Cd₃Hg₃S₃TeSe₂ (P31m, No. 157)
functional: Stillinger-Weber (force field)
shear modulus (VRH average): 26.70 GPa
Young's modulus E in the Hill approximation: 69.03 GPa
maximum zone-centre phonon frequency ω_max of the modelled cell: 353.1 cm-1
enthalpy of mixing ΔH_mix from the P3m1 end members CdHgSSe and CdHgSTe: 0.011 meV atom⁻¹

MnZnF₂Cl₂ (Cmmm, No. 65)
functional: PET-OMat-S (machine-learned potential)
mean atomic volume: 16.9 Å³ per atom

thorium oxyselenide (P4/nmm, No. 129), (100) face, slab thickness = 4.0 Å
functional: DFT-HSE06
calculated band-gap energy: 3.80 eV
measured: bulk ThOSe (P4/nmm): band gap = 1.65 eV (single crystal, single-crystal optical absorption)

NbSi₂C₃ (P3m1, No. 156), (112̄0) face, slab thickness = 9.4 Å
functional: MACE-MPA-0 (machine-learned potential)
surface energy γ: 1.99 J m⁻²

MgZn₂O₃ (P3̄m1, No. 164), neutral Mg_{Zn} center, in-plane biaxial strain of +3%, (0001) orientation (pseudocubic {111}), 24-atom simulation cell, elemental phases as reference
functional: DFT-PBEsol
ΔEf: -2.83 eV

wurtzite AlN (P63mc), (10-10) surface, 16.3 Å film
functional: DFT-PBE
calculated band-gap energy: 2.71 eV
measured: bulk AlN (2H, P63mc): band gap = 6.2 eV (direct)

Zr₂S₂SeTe (Pm, No. 6)
functional: WC
remark: doubtful
DOS within ~0.2 eV of EF: 0.141 states/eV per atom

InGa₂AlSb₄ (P3m1, No. 156), (112̄0) face, slab thickness = 11.0 Å
functional: DFT-PBEsol
surface energy γ: 0.45 J m⁻²

Ca6HfO8 (Fm-3m), neutral Ca vacancy, 30-atom cell
functional: DFT-PBEsol
mean radial shift ⟨Δr⟩ of the defect's first neighbours (negative if inward): 0.136 Å
max. displacement of host atoms: 0.152 Å

Ba3Si4 (P42/mnm)
functional: DFT-PBE
calculated HOMO-LUMO gap: 0.000 eV

CoNiSi₄ (C2/m, No. 12), neutral Co_{Si} center (next to 3 Co, 1 Ni and 6 Si), 36-atom supercell, elemental reference states
functional: DFT-PBE
ΔEf: 1.08 eV

CuAu-ordered AlGaN2 (P-4m2), C substituting for N, 1 in 16
functional: PET-OMat-S (machine-learned potential)
energy of substitution: 3.79 eV

PbSn₄Se₅ (I4/mmm, No. 139), (110) face, slab thickness = 9.0 Å
functional: PET-MAD-S 1.6 (machine-learned potential)
surface energy γ: 0.30 J m⁻²

Cd₃ZnTe₂Se₂ (Cmm2, No. 35)
functional: DFT-PBEsol
transverse wave speed cT in a polycrystalline solid: 1.621 km/s
Debye characteristic temperature from elastic data: 175.2 K

ZrWN₂ (P6̄m2, No. 187)
functional: DFT-r2SCAN
DOS within ~0.2 eV of EF: 0.380 states/eV per atom
average vF: 6.167 10⁵ m/s

tetragonal iron monotelluride (P4/nmm, No. 129), 2D form, 2L
functional: PBE+D3(BJ)
work function φ: 4.31 eV
measured: FeTe (P4/nmm): work function = 4.43 eV (film, 10 layers, (001) face, UPS)

BiSbSe₂Te (R3m, No. 160), 2D form, 2L
functional: DFT-HSE06
calculated direct gap Eg,dir: 0.960 eV
measured: bulk BiSbSe2Te (alloy, R-3m): band gap = 0.26 eV (5 K, onset of infrared transmittance)

NbWMo₂S₈ (Pmm2, No. 25)
functional: DFT-r2SCAN
remark: doubtful: it includes the strain energy of another functional's geometry
formation energy: -0.98 eV/atom

zirconium silicon sulfide (P4/nmm, No. 129), (100) face, slab thickness = 8.8 Å
functional: DFT (LDA)
work function φ: 4.69 eV

Mn2NiZn (P4/mmm)
functional: DFT-PBE
lattice parameter along the a axis: 2.929 Å
c-axis lattice parameter: 6.136 Å
density ρ: 7.381 g cm⁻³
average nearest-neighbor distance ⟨dNN⟩: 2.552 Å
shortest interatomic distance d_min: 2.527 Å

lithium aluminum disulfide (P3m1, No. 156), (112̄0) face, slab thickness = 7.5 Å
functional: PBEsol+D3
remark: doubtful: it includes the strain energy of another functional's geometry
surface energy γ: 0.58 J m⁻²

Ti₆C₅N (C2/m, No. 12), O_{C} center (site 1 of 3), substitution level 1/15
functional: DFT-PBE
remark: doubtful: it includes the strain energy of another functional's geometry
energy of substitution: -4.03 eV

AlNbTe₄, 2D form
functional: DFT-PBEsol
DOS within ~0.4 eV of EF: 0.427 states/eV per atom

Cu₃Se₂ (Cm, No. 8), Cl_{Se} center, substitution level 1/12
functional: SCAN
remark: doubtful
DOS within ~0.4 eV of EF: 0.506 states/eV per atom

WMo₂S₆ (Cm, No. 8), 2D form, 2L
functional: DFT (LDA)
calculated direct gap Eg,dir: 1.492 eV

CrSn₂, (0001)-oriented slab, thickness: approx. 7 Å
functional: DFT-PBE
net magnetization: 1.13 μ_B/atom

MgZnSe₂ (Cm, No. 8), N_{Se} center (site 3 of 4), with 25% nitrogen
functional: DFT (LDA)
calculated widest gap in the density of states around EF: 0.443 eV
calculated HOMO-LUMO gap: 0.000 eV

NiAs-type platinum monobismuthide, (112̄0) face, slab thickness = 4.4 Å
functional: DFT-PBEsol
average nearest-neighbor distance ⟨dNN⟩: 2.701 Å
slab thickness between the outermost nuclei: 2.717 Å
shortest interatomic distance d_min: 2.701 Å

Mg₃Zn₄O₇ (Cm, No. 8)
functional: revPBE+D3(BJ)
remark: doubtful: it includes the strain energy of another functional's geometry
formation energy: -1.90 eV/atom

La₃YO₆ (P3m1, No. 156), F_{O} center (site 2 of 6), with 5.56% fluorine
functional: DFT-PBE
remark: doubtful
net spin magnetisation per cell: 0.332 Bohr magnetons
highest spin moment of any atom: 0.019 Bohr magnetons

ZnCd₄Se₅ (Cm, No. 8)
functional: TPSS
calculated band-gap energy: 0.73 eV

Mg4TeSe3 (P-43m), Bi substituting for Se, 1 in 12
functional: SCAN
net spin magnetisation per cell: 1 Bohr magnetons
highest spin moment of any atom: 0.287 Bohr magnetons